Simulation summary

crystal & symmetry & case & experiment & theory & remark & result \\
\hline
Ge1 Hf1 N8 Si4 & R3m, rhombohedral & - & - & DFT-LDA & - & transverse acoustic velocity v$_{T}$ in polycrystalline form 5.459 km/s; Debye temperature (elastic) 856.2 K \\
lautite (CuAsS) & Pnma, orthorhombic & (001) face, 8.1 Å film & - & DFT-LDA & doubtful: it includes the strain energy of another functional's geometry & E$_{surf}$ 1.3 J/m^2 \\
Cu3 Sn1 & P6$_{3}$/mmc, hexagonal & - & Cu3 Sn1 (orthorhombic Cu3Ti type, Pmmn): density = 8.9 g/cm³ & r2SCAN meta-GGA & - & lattice parameter a 5.537 Å; lattice constant c 4.239 Å; ρ$_{calc}$ 9.129 g/cm³; average nearest-neighbor distance ⟨d$_{NN}$⟩ 2.610 Å; minimum nearest-neighbour distance 2.572 Å \\
gallium monoarsenide & P-3m1, trigonal & Ga-site Zn, 1 in 18 & - & DFT-LDA & - & electronic density of states near the Fermi level (within about 0.4 eV) 0.480 states/eV per atom \\
macedonite (lead(II) titanate) & - & Pb-site Al, 25% Al & - & DFT (PBEsol) & doubtful & lattice constant c 4.218 Å \\
Al5GaN6 & P31m & neutral N interstitial, 36-atom cell & - & DFT (PBE) & - & net spin magnetisation per cell 1 Bohr magnetons; highest spin magnetic moment among all atomic sites 0.676 Bohr magnetons \\
Fe$_{2}$AlB$_{2}$ MAB phase & - & neutral Fe-on-Al antisite, 25-atom cell, from the pure elements & - & SevenNet-0 (machine-learned potential) & - & formation enthalpy 0.3 eV \\
ordered Ga$_{0.5}$Al$_{0.5}$N & Cm, monoclinic & Al-site Cd (site 2 of 3), 1 in 9 & - & r2SCAN meta-GGA & - & substitutional energy 6.1 eV \\
(110)-oriented CsCl-type caesium auride surface & Pm-3m, cubic & 12.4 Å film & - & DFT (PBEsol) & doubtful: it includes the strain energy of another functional's geometry & E$_{surf}$ 0.2 J/m^2 \\
demicheleite-(Cl) (BiSCl) & Pnma & neutral S vacancy, 24-atom cell, from the pure elements & - & PBE+D3(BJ) & - & formation enthalpy 1.7 eV \\
SnSi2GeO8 & P-1 & - & - & r2SCAN meta-GGA & - & enthalpy of formation -2.3 eV per atom \\
Si2As2O & Cmc21 & (010) surface, 9.5 Å film & - & DFT (PBEsol) & - & average nearest-neighbor distance ⟨d$_{NN}$⟩ 1.936 Å; slab thickness between the outermost nuclei 6.046 Å; minimum nearest-neighbour distance 1.661 Å \\
(010)-oriented Hf1 Pb1 S3 surface & Pnma, orthorhombic & 3.8 Å film & - & SevenNet-l3i5 (machine-learned potential) & - & E$_{surf}$ 0.3 J/m^2 \\
(11-20)-oriented ordered In$_{0.5}$Ga$_{0.25}$Al$_{0.25}$Sb surface & R3m, rhombohedral & 9.1 Å film & - & DFT (PBE) & - & E$_{vac}$ − E$_{CBM}$ 3.9 eV \\
Pt3 Sc2 Si2 & - & (010) thin film, about 13 Å thick, with Y for the outermost Sc & - & DFT (PBEsol) & - & work function Φ 3.2 eV \\
C1 Ge1 Si2 & Pmn2$_{1}$, orthorhombic & neutral Ge-on-C antisite, 32-atom cell & - & r2SCAN+D3(BJ) & - & electronic density of states near the Fermi level (within about 0.4 eV) 0.155 states/eV per atom \\
Nb & - & (111) film, about 10 Å thick, with Au for the outermost Nb & - & DFT (PBE) & - & average nearest-neighbor distance ⟨d$_{NN}$⟩ 2.732 Å; thickness excluding van der Waals radii 9.144 Å; distance from a substituted site to the nearest host atom in the film 2.693 Å \\
Co1 Ge1 Pd1 Si1 & P2$_{1}$, monoclinic & - & - & MACE-MPA-0 (machine-learned potential) & - & incompressibility 113 GPa \\
(100)-oriented D022 vanadium trialuminide surface & I4/mmm, tetragonal & 5.7 Å film & - & DFT (PBE) & - & net magnetic moment μ 0.1 μB per atom \\
La2Al2I & P63/mmc & S substituting for I, 12.5% S & - & DFT (PBEsol) & - & electronic density of states near the Fermi level (within about 0.4 eV) 0.484 states/eV per atom \\
(100)-oriented matlockite PbFCl surface & P4/nmm, tetragonal & 10.0 Å film & bulk PbFCl (P4/nmm): optical gap = 4.59 eV (single crystal, transmission edge) & DFT (PBEsol) & - & calculated band gap 3.4 eV \\
(10-10)-oriented Mo1 Ni1 P2 surface & P6$_{3}$/mmc, hexagonal & 14.5 Å film & - & optB88-vdW & - & calculated band gap 0.0 eV \\
ordered CsPbI$_{0.5}$Br$_{2.5}$ & I4/mmm, tetragonal & - & - & HSE06 hybrid DFT & doubtful: it includes the strain energy of another functional's geometry & mixing enthalpy with respect to Pm-3m CsPbBr$_{3}$ and Pm-3m CsPbI$_{3}$ 3.480 meV atom⁻¹ \\
(001)-oriented orthorhombic platinum monosilicide surface & Pnma, orthorhombic & 5.9 Å film & - & PW91 & - & electronic density of states near the Fermi level (within about 0.2 eV) 0.521 states/eV per atom \\
Al4P3As & Cm & (010) surface, 5.9 Å film & - & DFT (PBE) & - & E$_{surf}$ 0.9 J/m^2 \\
Ti2Se3Te & P3m1 & - & - & rev-vdW-DF2 & doubtful: it includes the strain energy of another functional's geometry & enthalpy of formation -0.9 eV per atom \\
Au2 Mn1 & I4/mmm, tetragonal & Au-site Ga, 1 in 18 & - & r2SCAN meta-GGA & doubtful & net spin magnetisation per cell 38.27 Bohr magnetons \\
SnGeSi10 & Cm & neutral Si vacancy (site 8 of 10), 36-atom cell, from the pure elements & - & DFT (PBE) & doubtful: it includes the strain energy of another functional's geometry & formation enthalpy 3.2 eV \\
O6 Te1 W1 & P2$_{1}$, monoclinic & - & - & MACE-MPA-0 (machine-learned potential) & doubtful & Debye temperature (elastic) 540.6 K \\
Al1 Mo1 Ti2 & Fm-3m, cubic & neutral vacant Al site, 32-atom cell, from the pure elements & - & PET-OMAD-S (machine-learned potential) & - & formation enthalpy 2.8 eV \\
ordered PbZr$_{0.5}$Ti$_{0.5}$O$_{3}$ & P4mm, tetragonal & - & - & PBE0 & - & calculated band gap 3.7 eV \\
ordered Cd$_{0.75}$Zn$_{0.25}$Te & P-43m, cubic & - & - & MS2 & - & calculated band gap 0.9 eV \\